First-principles data

Task: estimate the HSE06+D3(BJ) result for the (11-20) hexagonal ordered Sr0.5Ca0.5O surface (P-6m2, hexagonal) (5.1 Å thick film).
Answer: electron affinity 1.44 eV

Task: estimate the DFT (r2SCAN) result for the (100) tetragonal SnSi2Ge3 surface (I-4m2, tetragonal) (H-passivated thin film, t = 4.1 Å).
Answer: electron affinity 3.13 eV

Task: estimate the DFT-PBE result for an isolated sheet of orthorhombic germanium monosulfide (1-layer-thick film).
Answer: electron affinity 3.21 eV
In experiments on GeS (Pnma), the electron affinity is 4.11 eV (photoemission ionisation energy minus band gap).

Q: What does DFT (r2SCAN) give for the (010) surface of monoclinic cadmium metavanadate (CdV2O6) (C2/m, monoclinic) (3.6 Å thick film)?
A: The electron affinity is 4.71 eV.

Task: estimate the DFT (LDA) result for an isolated sheet of rhombohedral GaTiCl6 (R3, rhombohedral) (1-layer-thick film).
Answer: electron affinity 5.37 eV

Task: estimate the hybrid DFT (HSE06) result for the (100) tetragonal Al2GaAs3 surface (I-4m2, tetragonal) (6.0 Å thick film).
Answer: electron affinity 4.83 eV

Task: estimate the DFT-PBEsol result for the (001) surface of titanium dioxide(B) (6.3 Å thick film).
Answer: electron affinity 4.63 eV
Measurements on TiO2 (phase not stated) find an electron affinity of 4.1 eV.

Q: What does hybrid DFT (HSE06) give for the (110) cubic gallium antimonide surface (4.3 Å thick film)?
A: The electron affinity is 3.67 eV.
In experiments on it, the electron affinity is 4.06 eV (single crystal, (110) face, photoelectric threshold minus gap).

Q: What does hybrid DFT (HSE06) give for the (100) surface of Sr2HfSnO6 (I4/m) (8.7 Å film)?
A: The electron affinity is 3.01 eV.

Task: estimate the DFT-PBE result for the (11-20) rhombohedral ordered Ge0.25Si0.75 surface (R3m, rhombohedral) (H-passivated thin film, t = 3.9 Å).
Answer: electron affinity 2.90 eV

Task: estimate the WC result for the (010) monoclinic In3PAsSb surface (Cm, monoclinic) (4.4 Å thick film).
Answer: electron affinity 3.43 eV

Task: estimate the DFT-PBE result for a sheet of Mo2SSe3 (P2/m) (3 layers) (remark: doubtful).
Answer: electron affinity 3.88 eV

Task: estimate the SCAN result for an isolated sheet of trigonal ordered GaSe0.5S0.5 (P3m1, trigonal) (3-layer slab) (remark: doubtful).
Answer: electron affinity 4.41 eV

Q: What does DFT-PBEsol give for the (110) surface of alpha-CsCl (Pm-3m) (23.0 Å film)?
A: The electron affinity is 0.91 eV.

Q: What does DFT (LDA) give for the (11-20) surface of Mg2PCl (P-6m2) (9.0 Å film)?
A: The electron affinity is 3.70 eV.

Q: What does DFT-PBE give for the (100) surface of monoclinic cadmium metastannate (CdSnO3) (C2/m, monoclinic) (11.6 Å thick film)?
A: The electron affinity is 6.08 eV.

Q: What does DFT-PBE give for a (100) film of BaHCl (about 9 Å thick)?
A: The electron affinity is 1.23 eV.

Task: estimate the DFT (r2SCAN) result for the (11-20) trigonal AlGaNP surface (P3m1, trigonal) (7.0 Å thick film).
Answer: electron affinity 4.08 eV

Task: estimate the DFT-PBE result for the (11-20) rhombohedral ordered Mg0.5Zn0.5O surface (R-3m, rhombohedral) (6.0 Å thick film).
Answer: electron affinity 3.89 eV

Task: estimate the DFT-PBE result for the (010) monoclinic AlGaB2N4 surface (Cm, monoclinic) (7.1 Å thick film).
Answer: electron affinity 3.17 eV

Q: What does DFT (r2SCAN) give for the (11-20) trigonal Al2NP surface (P3m1, trigonal) (8.7 Å thick film)?
A: The electron affinity is 3.74 eV.

Q: What does r²SCAN+SOC give for the (11-20) trigonal ordered Ge0.75Sn0.25 surface (P3m1, trigonal) (H-passivated thin film, t = 8.3 Å)?
A: The electron affinity is 3.38 eV.

Q: What does LAK give for an isolated sheet of BiSbSe3?
A: The electron affinity is 4.69 eV.

Q: What does DFT (r2SCAN) give for the (001) rock salt lead telluride surface (16.4 Å thick film)?
A: The electron affinity is 3.62 eV.
In the lab, PbTe (Fm-3m) shows an electron affinity of 4.6 eV (photoemission).